O<sub>2</sub>RbSm in No. 166, uniaxial strain ε = +1.5% along [0001] / MACE-MPA-0 (machine-learned potential) / atomic volume 18.9 Å³/atom [lab value: unstrained O2RbSm (R-3m): volume = 18.23 Å³/atom (diffraction)]
HOSeYb in No. 11 / PBEsol / atomic volume 15.4 Å³/atom
MgMn<sub>3</sub>Te<sub>4</sub> in No. 215 / PBEsol (remark: not the ground state) / atomic volume 31.3 Å³/atom
ScIn2Te4 in R-3m / rev-vdW-DF2 / atomic volume 34.2 Å³/atom
Sr2Sc2O5 in P4/mmm, -3% uniaxial strain along [100] / r2SCAN / atomic volume 14.5 Å³/atom
As<sub>8</sub>Ga<sub>5</sub>In<sub>3</sub> in No. 160, at p = 2 GPa / PBEsol / atomic volume 24.0 Å³/atom
AuGaTi in No. 187 / r2SCAN / atomic volume 16.4 Å³/atom
BInN<sub>2</sub> in No. 164 / r2SCAN (remark: doubtful: it relaxed to a cell whose proportions differ from the given one's by over 8%) / atomic volume 13.8 Å³/atom
La<sub>3</sub>Te<sub>4</sub> in No. 166 / rVV10 / atomic volume 38.5 Å³/atom [lab value: La3Te4 (I-43d): volume = 31.79 Å³/atom (diffraction)]
MoSe<sub>4</sub>Ta in No. 12 / rev-vdW-DF2 / atomic volume 21.1 Å³/atom
Pb2Sn2STe3 in P4/mmm / PET-OMAD-S (machine-learned potential) / atomic volume 30.5 Å³/atom
Mo<sub>2</sub>NbO<sub>6</sub>Ti in No. 146, at p = 10 GPa / r2SCAN / atomic volume 10.6 Å³/atom
AlC<sub>2</sub>Nb<sub>2</sub>Ti in No. 194 / r2SCAN / atomic volume 13.1 Å³/atom
SnTa<sub>3</sub> in No. 223, at p = 6 GPa / PBEsol / atomic volume 17.7 Å³/atom [lab value: SnTa3 (Pm-3n) at ambient pressure: volume = 18.36 Å³/atom (diffraction)]
Al<sub>2</sub>Cu<sub>4</sub>Y<sub>3</sub> in No. 12 / HSE06 / atomic volume 19.5 Å³/atom
FHMnO in No. 36 / r2SCAN / atomic volume 11.2 Å³/atom
PbTa7O9 in P4/mmm / OFR2 / atomic volume 12.6 Å³/atom
C<sub>6</sub>FeMnN<sub>6</sub>Rb<sub>2</sub> in No. 225, uniaxial strain ε = +1% along [111] / r2SCAN / atomic volume 15.6 Å³/atom
Al<sub>3</sub>Mo<sub>2</sub> in No. 139 / PBEsol / atomic volume 15.1 Å³/atom
Al<sub>2</sub>CoIr<sub>2</sub>MnTi<sub>2</sub> in No. 115 / r2SCAN (remark: doubtful) / atomic volume 13.4 Å³/atom
TiTa2Mo4 in C2/m / PET-OMAD-S (machine-learned potential) / atomic volume 16.0 Å³/atom
AgBa<sub>4</sub>NiO<sub>8</sub> in No. 65, uniaxial strain ε = +2% along [100] / PBEsol / atomic volume 15.1 Å³/atom
AuCs<sub>2</sub>H<sub>5</sub> in No. 107, -3% (001) biaxial strain / PBEsol+D4 / atomic volume 20.8 Å³/atom
PdRuSi<sub>3</sub>V in No. 25 / MACE-MPA-0 (machine-learned potential) / atomic volume 15.9 Å³/atom
La4SnSbTe2 in P2/m / r²SCAN+SOC / atomic volume 35.2 Å³/atom
HgPb<sub>3</sub>Se<sub>4</sub> in No. 123 / PET-OMAD-S (machine-learned potential) / atomic volume 27.1 Å³/atom
α-sodium monouranate / PET-OMat-S+D3(BJ) (machine-learned potential) / atomic volume 13.8 Å³/atom [lab value: Na2UO4 (Pccn): volume = 14.49 Å³/atom (diffraction)]
IrOSr<sub>6</sub> in No. 162 / HSE06 / atomic volume 40.5 Å³/atom
ZrTaW2C4 in C2/m / r2SCAN / atomic volume 11.2 Å³/atom
BaBi<sub>4</sub>Ca<sub>3</sub>H<sub>4</sub>Mg<sub>4</sub> in No. 107 / PBEsol / atomic volume 22.4 Å³/atom
thortveitite-type scandium disilicate, at p = 3 GPa / vdW-DF-cx / atomic volume 11.3 Å³/atom [lab value: Sc2Si2O7 (C2/m) at ambient pressure: volume = 11.47 Å³/atom (diffraction)]
Sr2HgAsSb in Cmc21, +0.5% biaxial strain in the (001) plane / PBEsol / atomic volume 30.4 Å³/atom